Pa₃LiO₈ (#221), gap: HSE06, wavelength: 589, thickness: 500; r2SCAN with independent particles and HSE06's gap, where absorption reaches 1 per μm (remark: by direct transitions alone, 0.70 eV above the indirect gap); photon energy at which the absorption coefficient reaches 1 μm⁻¹: 4.77 eV
Ga₂InO₃N (#46); hybrid DFT (HSE06); calculated bandgap energy: 2.14 eV
VPt8 (I4/mmm), (411) surface; DFT (PBEsol); surface energy γ: 2.16 J/m2
In₃SbSe₆ (#12); HSE06 with spin-orbit coupling; calculated bandgap energy: 0.43 eV
Sc3Ge6SbTe12 (P-1); r2SCAN+rVV10; calculated E_g (direct): 0.83 eV
ThCa₂N₂ (#166); r2SCAN+rVV10; magnetic moment per atom: 0.00 μB per atom
Al₂Be₃Ge₃As₈ (#217); DFT (PBEsol); magnetic moment per atom: 0.00 μB per atom
ω-phase Al₇Cu₂Fe; DFT (r2SCAN); formation energy: -0.21 eV/atom
Bi₂CaO₆ (#136); DFT (r2SCAN); formation energy: -1.45 eV/atom
Sn₂CaSrO₆ (#26); r2SCAN+rVV10; formation energy: -2.56 eV/atom
Os₄ScSi₂ (#136); DFT (r2SCAN); cell volume per atom: 15.1 Å^3/atom
BeZn₃Te₄ (10-10) surface (#156); r2SCAN+rVV10; surface energy γ: 0.40 J/m2
PbFCl-type DyOCl; DFT (r2SCAN); rigidity modulus: 40 GPa; E: 103 GPa
Na₃As (#185); hybrid DFT (HSE06); calculated E_g (direct): 0.69 eV; calculated band-gap energy (incl. SOC): 0.60 eV; mass density: 2.40 g cm⁻³; formation energy with respect to competing phases: -234 meV/atom; vs experimental value: Na3As (Na3As type, P63/mmc): density 2.37 g/cm³ (X-ray density)
MnFe₂Si (112) surface (#131); RPBE; non-dissociative N₂ adsorption energy with the RPBE functional: -0.38 eV
zircon-type ThSiO₄; DFT (r2SCAN); bulk modulus B_0: 177 GPa
Ag₂Sr₂SeSF₂ (#99); r2SCAN+rVV10; bulk modulus B_0: 66 GPa
V₂Ca₄O₉ (110) surface (#2); r2SCAN+U; IP: 6.86 eV
Al₂GaSc₃ZnO₁₀ (#15); DFT (r2SCAN); formation energy: -3.16 eV/atom
Bi₂Te₃ (#166); HSE06+D3; cell volume per atom: 32.4 Å^3/atom; vs experimental value: volume 33.95 Å³/atom (diffraction)
Rb7InTe4 (R-3m); hybrid DFT (HSE06); calculated E_g (direct): 2.21 eV; calculated band-gap energy (incl. SOC): 2.07 eV
Li2ZnSiSe4 (I-42m); r2SCAN+rVV10; bulk modulus B_0: 44 GPa
Ag₂S (221) surface (#224); DFT (r2SCAN) (remark: may be polar); surface energy γ: 0.37 J/m2
Hf3Zr3Os4Tl3 (I4mm); DFT (r2SCAN); formation energy: -0.42 eV/atom